Computed values

formula & symmetry & system & lab value & functional & result \\
\hline
rutile tin dioxide & P4$_{2}$/mnm, no. 136 & at 5 GPa & SnO2 (P42/mnm) at ambient pressure: C44 = 103.1 GPa (single crystal, 300 K); SnO2 (cassiterite (rutile structure), P42/mnm) at ambient pressure: C33 = 449.6 GPa (298 K) & DFT-r2SCAN & elastic stiffness coefficient c$_{33}$ 466.5 GPa; elastic stiffness coefficient c$_{44}$ 103.4 GPa \\
Ta$_{2}$W$_{3}$CN$_{4}$ & P$\bar{6}$m2, no. 187 & - & - & DFT-PBEsol & elastic stiffness coefficient c$_{33}$ 750.2 GPa; elastic stiffness coefficient c$_{44}$ 131.6 GPa; Poisson's ratio (Hill) 0.292; polycrystalline longitudinal elastic wave velocity v$_{l}$ 6.275 km/s; transverse wave speed c$_{T}$ in a polycrystalline solid 3.404 km/s; Debye temperature Θ$_{D}$ from the average sound velocity 517.3 K \\
t-hafnium oxide & - & - & HfO2 (phase not stated): Poisson's ratio = 0.2 & WC & elastic stiffness coefficient c$_{33}$ 327.4 GPa; elastic stiffness coefficient c$_{44}$ 19.70 GPa; Poisson's ratio (Hill) 0.353 \\
manganese disilicide & I4/mcm, no. 140 & - & - & DFT (LDA) & elastic stiffness coefficient c$_{33}$ 394.4 GPa; elastic stiffness coefficient c$_{44}$ 106.5 GPa; Poisson's ratio (Hill) 0.241; polycrystalline longitudinal elastic wave velocity v$_{l}$ 8.513 km/s; transverse wave speed c$_{T}$ in a polycrystalline solid 4.970 km/s; Debye temperature Θ$_{D}$ from the average sound velocity 717.6 K \\
TaCu & P4/mmm, no. 123 & - & - & DFT-PBEsol & elastic stiffness coefficient c$_{33}$ 287.5 GPa; elastic stiffness coefficient c$_{44}$ 119.5 GPa \\
TaGeC2 & P63mc & - & - & DFT (LDA) & elastic stiffness coefficient c$_{33}$ 352.3 GPa; elastic stiffness coefficient c$_{44}$ 55.91 GPa \\
ZnCdGaIn$_{3}$O$_{8}$ & R3m, no. 160 & - & - & r2SCAN+D3(BJ) & elastic stiffness coefficient c$_{33}$ 247.2 GPa; elastic stiffness coefficient c$_{44}$ 51.75 GPa; Poisson's ratio (Hill) 0.342; polycrystalline longitudinal elastic wave velocity v$_{l}$ 5.880 km/s; transverse wave speed c$_{T}$ in a polycrystalline solid 2.879 km/s; Debye temperature Θ$_{D}$ from the average sound velocity 413.8 K \\
SiGe & P-6m2 & - & - & DFT-r2SCAN & elastic stiffness coefficient c$_{33}$ 203.9 GPa; elastic stiffness coefficient c$_{44}$ 49.50 GPa; Poisson's ratio (Hill) 0.202; estimated Vickers hardness (empirical correlation) 9.474 GPa; polycrystalline longitudinal elastic wave velocity v$_{l}$ 6.548 km/s; transverse wave speed c$_{T}$ in a polycrystalline solid 4.001 km/s \\
TlBiTe2 & R-3m & - & - & DFT-PBE & elastic stiffness coefficient c$_{33}$ 36.91 GPa; elastic stiffness coefficient c$_{44}$ 23.21 GPa; Poisson's ratio (Hill) 0.248; polycrystalline longitudinal elastic wave velocity v$_{l}$ 2.591 km/s; transverse wave speed c$_{T}$ in a polycrystalline solid 1.499 km/s; Debye temperature Θ$_{D}$ from the average sound velocity 149.6 K \\
PbGeC$_{2}$ & P3m1, no. 156 & on the lattice of PbSiC2 & - & DFT-PBEsol & elastic stiffness coefficient c$_{33}$ 383.1 GPa; elastic stiffness coefficient c$_{44}$ 71.55 GPa; Poisson's ratio (Hill) 0.274; polycrystalline longitudinal elastic wave velocity v$_{l}$ 5.741 km/s; transverse wave speed c$_{T}$ in a polycrystalline solid 3.203 km/s; Debye temperature Θ$_{D}$ from the average sound velocity 440.5 K \\
cadmium iodide & R$\bar{3}$m, no. 166 & - & - & r2SCAN+rVV10 & elastic stiffness coefficient c$_{33}$ 22.54 GPa; elastic stiffness coefficient c$_{44}$ 5.79 GPa \\
Li$_{5}$TiNAs$_{2}$ & P4/mmm, no. 123 & - & - & DFT-PBEsol & elastic stiffness coefficient c$_{33}$ 228.9 GPa; elastic stiffness coefficient c$_{44}$ 53.80 GPa; Poisson's ratio (Hill) 0.188; polycrystalline longitudinal elastic wave velocity v$_{l}$ 6.340 km/s; transverse wave speed c$_{T}$ in a polycrystalline solid 3.931 km/s; Debye temperature Θ$_{D}$ from the average sound velocity 543.3 K \\
wurtzite ZnSe & P63mc & - & ZnSe (F-43m): longitudinal speed of sound = 4.37 km/s, transverse speed of sound = 2.46 km/s, Debye temperature = 273 K; ZnSe (sphalerite, F-43m): Poisson's ratio = 0.28 (CVD material) & DFT (LDA) & elastic stiffness coefficient c$_{33}$ 136.1 GPa; elastic stiffness coefficient c$_{44}$ 25.46 GPa; Poisson's ratio (Hill) 0.312; polycrystalline longitudinal elastic wave velocity v$_{l}$ 4.515 km/s; transverse wave speed c$_{T}$ in a polycrystalline solid 2.361 km/s; Debye temperature Θ$_{D}$ from the average sound velocity 281.4 K \\
HgI2-type zinc chloride & - & - & - & revPBE+D3(BJ) & elastic stiffness coefficient c$_{33}$ 22.08 GPa; elastic stiffness coefficient c$_{44}$ 12.51 GPa; Poisson's ratio (Hill) 0.286 \\
InAlN2 & P4/mmm & - & - & DFT-PBEsol & elastic stiffness coefficient c$_{33}$ 338.7 GPa; elastic stiffness coefficient c$_{44}$ 174.8 GPa \\
KBiTe$_{2}$ & R$\bar{3}$m, no. 166 & - & - & DFT-PBE & elastic stiffness coefficient c$_{33}$ 37.77 GPa; elastic stiffness coefficient c$_{44}$ 15.61 GPa; Poisson's ratio (Hill) 0.258; polycrystalline longitudinal elastic wave velocity v$_{l}$ 2.823 km/s; transverse wave speed c$_{T}$ in a polycrystalline solid 1.611 km/s; Debye temperature Θ$_{D}$ from the average sound velocity 158.5 K \\
α-AlF3 & R-3c & on the lattice of GaF3 & - & DFT-r2SCAN & elastic stiffness coefficient c$_{33}$ 178.3 GPa; elastic stiffness coefficient c$_{44}$ 84.00 GPa; Poisson's ratio (Hill) -0.146; polycrystalline longitudinal elastic wave velocity v$_{l}$ 6.244 km/s; transverse wave speed c$_{T}$ in a polycrystalline solid 4.688 km/s; Debye temperature Θ$_{D}$ from the average sound velocity 663.5 K \\
MgAl$_{2}$As$_{2}$ & R$\bar{3}$m, no. 166 & - & - & DFT-PBE & elastic stiffness coefficient c$_{33}$ 115.0 GPa; elastic stiffness coefficient c$_{44}$ 27.39 GPa \\
BAlN$_{2}$ & P$\bar{4}$m2, no. 115 & - & - & DFT (LDA) & elastic stiffness coefficient c$_{33}$ 535.8 GPa; elastic stiffness coefficient c$_{44}$ 231.5 GPa \\
CsRbCl$_{2}$ & P4/mmm, no. 123 & - & - & PBE+D3(BJ) & elastic stiffness coefficient c$_{33}$ 40.02 GPa; elastic stiffness coefficient c$_{44}$ 8.29 GPa; Poisson's ratio (Hill) 0.252; polycrystalline longitudinal elastic wave velocity v$_{l}$ 3.013 km/s; transverse wave speed c$_{T}$ in a polycrystalline solid 1.736 km/s; Debye temperature Θ$_{D}$ from the average sound velocity 178.2 K \\
LaPdSb$_{2}$ & P4/nmm, no. 129 & - & - & DFT-PBEsol & elastic stiffness coefficient c$_{33}$ 96.64 GPa; elastic stiffness coefficient c$_{44}$ 32.05 GPa; Poisson's ratio (Hill) 0.306; polycrystalline longitudinal elastic wave velocity v$_{l}$ 3.726 km/s; transverse wave speed c$_{T}$ in a polycrystalline solid 1.972 km/s; Debye temperature Θ$_{D}$ from the average sound velocity 224.9 K \\
wurtzite AlAs & P63mc & - & - & revPBE & elastic stiffness coefficient c$_{33}$ 137.6 GPa; elastic stiffness coefficient c$_{44}$ 32.29 GPa \\
Cd$_{2}$ZnTe$_{3}$ & I$\bar{4}$m2, no. 119 & - & - & DFT-PBE & elastic stiffness coefficient c$_{33}$ 52.24 GPa; elastic stiffness coefficient c$_{44}$ 21.50 GPa; Poisson's ratio (Hill) 0.316; polycrystalline longitudinal elastic wave velocity v$_{l}$ 3.279 km/s; transverse wave speed c$_{T}$ in a polycrystalline solid 1.700 km/s; Debye temperature Θ$_{D}$ from the average sound velocity 175.5 K \\
Na2Se & P63/mmc & - & - & PBE+D4 & elastic stiffness coefficient c$_{33}$ 31.45 GPa; elastic stiffness coefficient c$_{44}$ 16.15 GPa \\